| Compound | Symmetry | Case | Theory | Remark | Result | experiment |
|---|---|---|---|---|---|---|
| ordered Hf0.5Ti0.5O2 | Pmn21 | P = 20 GPa | PBE | - | lattice constant a 3.058 Å; lattice constant b 9.330 Å; lattice constant c 4.499 Å; density 7.514 g/cm³; mean distance to the nearest neighbour 1.954 Å; shortest distance from Hf to its first shell of neighbours 2.029 Å | Hf0.5Ti0.5O2 (Pbcn) at ambient pressure: density = 7.21 g/cm³ |
| YAl5N6 | P3m1 | - | PBE | - | lattice constant a 3.222 Å; lattice constant c 15.73 Å; density 3.614 g/cm³; mean distance to the nearest neighbour 1.933 Å; shortest distance from Y to its first shell of neighbours 2.118 Å; longest distance from Y to its first shell of neighbours 2.358 Å | - |
| CaZrRh6Si4 | P6/mmm | - | PBE | - | lattice constant a 5.485 Å; lattice constant c 7.373 Å; density 7.444 g/cm³; mean distance to the nearest neighbour 2.542 Å | - |
| Nb3V2N5 | I4/mmm | (001) biaxial strain, ε = -1.5% | PBEsol | - | lattice constant a 2.982 Å; lattice constant c 21.58 Å; density 7.799 g/cm³; mean distance to the nearest neighbour 2.092 Å; shortest distance from Nb to its first shell of neighbours 2.108 Å; longest distance from Nb to its first shell of neighbours 2.275 Å | - |
| GaBP2 | R3m | (0001) biaxial strain, ε = -1.5% | r2SCAN | - | lattice constant a 3.475 Å; lattice constant c 17.70 Å; density 3.836 g/cm³; mean distance to the nearest neighbour 2.064 Å; shortest distance from Ga to its first shell of neighbours 2.236 Å; longest distance from Ga to its first shell of neighbours 2.334 Å | - |
| hexagonal GaP | - | (0001) biaxial strain, ε = +3% | PBE | - | lattice constant a 3.996 Å; lattice constant c 6.333 Å; density 3.817 g/cm³; mean distance to the nearest neighbour 2.399 Å; shortest distance from Ga to its first shell of neighbours 2.399 Å; longest distance from Ga to its first shell of neighbours 2.432 Å | GaP (P63mc): a = 3.842, c = 6.335 Å (nanostructure, synchrotron X-ray diffraction); unstrained GaP (cubic -43m, F-43m): density = 4130 kg/m³ |
| ordered PbS0.5Te0.5 | P4/mmm | - | PBE | - | lattice constant a 4.470 Å; lattice constant c 6.328 Å; density 7.538 g/cm³; mean distance to the nearest neighbour 3.161 Å | - |
| LaYO3 | P3m1 | -1.2% [1-100] uniaxial strain | PBE | - | lattice constant a 3.788 Å; lattice constant c 6.058 Å; density 6.018 g/cm³; mean distance to the nearest neighbour 2.327 Å; shortest distance from La to its first shell of neighbours 2.345 Å; longest distance from La to its first shell of neighbours 2.624 Å | - |
| SrCu2O2 | I41/amd | +2% biaxial strain in the (110) plane | r2SCAN | - | lattice constant a 5.445 Å; lattice constant c 10.04 Å; density 5.512 g/cm³; mean distance to the nearest neighbour 1.983 Å; shortest distance from O to its first shell of neighbours 1.850 Å; longest distance from O to its first shell of neighbours 1.850 Å | unstrained SrCu2O2 (I41/amd): a = 5.48, c = 9.82 Å, density = 5.54 g/cm³ (single crystal, X-ray density, X-ray diffraction) |
| YScIn2N4 | C2/m | - | PBE | - | lattice constant a 10.83 Å; lattice constant b 3.362 Å; lattice constant c 5.844 Å; density 6.655 g/cm³; mean distance to the nearest neighbour 2.316 Å | - |
| guanajuatite (Bi2Se3) | - | - | PBE | - | lattice constant a 12.63 Å; lattice constant b 4.161 Å; lattice constant c 11.60 Å; density 7.137 g/cm³; mean distance to the nearest neighbour 2.798 Å | a = 11.83, b = 4.09, c = 11.62 Å (diffraction, on the paper's own axes); Bi2Se3 (rhombohedral, R-3m): density = 7.66 g/cm³ (293 K) |
| CdZn5S4Se2 | P3m1 | +0.8% [1-100] uniaxial strain | PBE | - | lattice constant a 3.989 Å; lattice constant c 19.53 Å; density 4.500 g/cm³; mean distance to the nearest neighbour 2.389 Å; shortest distance from Se to its first shell of neighbours 2.460 Å; longest distance from Se to its first shell of neighbours 2.665 Å | - |
| Co3Sn2S2 | R-3m | - | PBEsol | - | lattice constant a 5.290 Å; lattice constant c 12.98 Å; density 7.574 g/cm³; mean distance to the nearest neighbour 2.282 Å | a = 5.37 Å (rhombohedral), density = 7.29 g/cm³ (rhombohedral, 123 K, calculated from X-ray cell) |
| TbSm2Mn2Ge3 | Cmcm | - | PBE | - | lattice constant a 4.270 Å; lattice constant b 11.17 Å; lattice constant c 14.20 Å | - |
| LuBiAl2O6 | Fm-3m | - | PBEsol | - | lattice constant a 7.398 Å; density 8.757 g/cm³; mean distance to the nearest neighbour 2.003 Å; shortest distance from Al to its first shell of neighbours 1.850 Å; longest distance from Al to its first shell of neighbours 1.850 Å | - |
| ordered W0.5Mo0.5S1.75Se0.25 | P3m1 | (0001) biaxial strain, ε = +1% | PBE+D3(BJ) | - | lattice constant a 3.198 Å; lattice constant c 24.27 Å; density 6.665 g/cm³; mean distance to the nearest neighbour 2.421 Å; shortest distance from Se to its first shell of neighbours 2.529 Å; longest distance from Se to its first shell of neighbours 2.529 Å | - |
| PtPdNi2Si4 | Pm | (010) biaxial strain, ε = -1.2% | PBE | - | lattice constant a 5.339 Å; lattice constant b 3.507 Å; lattice constant c 5.836 Å; density 8.075 g/cm³; mean distance to the nearest neighbour 2.344 Å; shortest distance from Si to its first shell of neighbours 2.282 Å | - |
| MgZn2-type YbMg2 | - | - | PBEsol | doubtful: the k-mesh, or the interpolation on it, may be too coarse | lattice constant a 6.204 Å; lattice constant c 9.807 Å | a = 6.234, c = 10.1 Å (diffraction) |
| K2MoCl6 | Fm-3m | (111) biaxial strain, ε = +0.75% | PBEsol | - | lattice constant a 9.720 Å; density 2.798 g/cm³; mean distance to the nearest neighbour 2.600 Å; shortest distance from Mo to its first shell of neighbours 2.365 Å; longest distance from Mo to its first shell of neighbours 2.365 Å; strain normal to the (111) plane -0.494 % | unstrained K2MoCl6 (K2PtCl6 type, Fm-3m): a = 9.85 Å |
| In4GaAlSb6 | Cm | +2% [100] uniaxial strain | PBEsol | - | lattice constant a 20.06 Å; lattice constant b 4.494 Å; lattice constant c 9.010 Å; density 5.410 g/cm³; mean distance to the nearest neighbour 2.734 Å; shortest distance from Al to its first shell of neighbours 2.687 Å | - |
| ordered GaTe0.5Se0.5 | P3m1 | - | PBE+D3(BJ) | - | lattice constant a 3.937 Å; lattice constant c 32.40 Å; density 5.283 g/cm³; mean distance to the nearest neighbour 2.517 Å; shortest distance from Ga to its first shell of neighbours 2.439 Å; longest distance from Ga to its first shell of neighbours 2.642 Å | - |
| CsTe2O6 | R-3m | (11-20) biaxial strain, ε = +1% | PBEsol | - | lattice constant a 7.390 Å; lattice constant c 18.50 Å; density 5.555 g/cm³; mean distance to the nearest neighbour 2.094 Å; shortest distance from O to its first shell of neighbours 1.929 Å; longest distance from O to its first shell of neighbours 2.103 Å | unstrained CsTe2O6 (R-3m): a = 7.292, c = 18.332 Å |
| ordered Ge0.5Si0.5O2 | C2 | - | LDA | - | lattice constant a 4.889 Å; lattice constant b 8.876 Å; lattice constant c 8.261 Å; density 3.052 g/cm³; mean distance to the nearest neighbour 1.641 Å; β of the conventional cell 91.03 ° | - |
| RuCoSi2 | P21 | (001) biaxial strain, ε = -4.5% | PBEsol | - | lattice constant a 4.355 Å; lattice constant b 4.356 Å; lattice constant c 4.814 Å; density 7.863 g/cm³; mean distance to the nearest neighbour 2.288 Å; shortest distance from Co to its first shell of neighbours 2.289 Å | - |
| AlBNP | P-6m2 | (0001) biaxial strain, ε = +0.75% | PBE+D3(BJ) | - | lattice constant a 3.184 Å; lattice constant c 6.463 Å; density 2.422 g/cm³; mean distance to the nearest neighbour 1.839 Å; shortest distance from N to its first shell of neighbours 1.839 Å; longest distance from N to its first shell of neighbours 1.839 Å | - |
| V2RuB2 | P4/mnc | - | PBE | - | lattice constant a 5.675 Å; lattice constant c 6.298 Å | - |
| ordered CdSe0.5Te0.5 | R3m | (0001) biaxial strain, ε = +1.5% | PBE | - | lattice constant a 4.604 Å; lattice constant c 43.86 Å; density 5.338 g/cm³; mean distance to the nearest neighbour 2.756 Å; shortest distance from Cd to its first shell of neighbours 2.685 Å; longest distance from Cd to its first shell of neighbours 2.866 Å | - |
| Ti2TaCo3 | Cm | -1.6% uniaxial strain along [001] | r2SCAN | - | lattice constant a 11.32 Å; lattice constant b 3.715 Å; lattice constant c 7.610 Å; density 9.414 g/cm³; mean distance to the nearest neighbour 2.450 Å; shortest distance from Co to its first shell of neighbours 2.371 Å | - |
| TaMoSe4 | P-6m2 | +1.2% biaxial strain in the (0001) plane | rev-vdW-DF2 | - | lattice constant a 3.418 Å; lattice constant c 12.87 Å; density 7.558 g/cm³; mean distance to the nearest neighbour 2.582 Å; shortest distance from Se to its first shell of neighbours 2.564 Å; longest distance from Se to its first shell of neighbours 2.600 Å | - |
| delta-AuSn | P63/mmc | - | PBEsol | - | lattice constant a 4.336 Å; lattice constant c 5.538 Å; density 11.63 g/cm³; mean distance to the nearest neighbour 2.815 Å; shortest distance from Au to its first shell of neighbours 2.769 Å; longest distance from Au to its first shell of neighbours 2.861 Å | a = 4.32, c = 5.53 Å (NiAs type), density = 11.74 g/cm³ (δ, NiAs type) |
| ordered Sc0.5Ga0.5N | P4/mmm | (001) biaxial strain, ε = +1.5% | PBE | - | lattice constant a 3.163 Å; lattice constant c 4.386 Å; density 5.401 g/cm³; mean distance to the nearest neighbour 2.193 Å; shortest distance from Sc to its first shell of neighbours 2.193 Å; longest distance from Sc to its first shell of neighbours 2.236 Å | - |
| ZnSiN2 | P3m1 | (0001) biaxial strain, ε = +0.75% | PBEsol | - | lattice constant a 3.067 Å; lattice constant c 5.193 Å; density 4.770 g/cm³; mean distance to the nearest neighbour 1.786 Å; shortest distance from Zn to its first shell of neighbours 1.943 Å; longest distance from Zn to its first shell of neighbours 2.086 Å | - |